{"formula": "L12 Fe₃Ge", "xc": "LDA", "DOS within ~0.2 eV of EF [states/eV per atom]": 1.080, "⟨vF⟩ [10⁵ m/s]": 1.896, "near-EF spin polarization [%]": -44.39, "largest atomic spin magnetic moment [μ_B]": 1.924, "expt.": "ordered moment = 2.2 μB (for Fe, by magnetisation measurements)"}
{"formula": "discandium carbide (Sc₂C)", "sg": "P3̄m1, trigonal", "case": "(0001)-plane biaxial strain: -0.5%", "xc": "GGA-PBEsol", "DOS within ~0.2 eV of EF [states/eV per atom]": 0.891, "⟨vF⟩ [10⁵ m/s]": 2.143, "total energy per atom referenced to zero strain [meV atom⁻¹]": 0.643, "average of the two in-plane principal stresses (tension taken as positive) [GPa]": -1.256}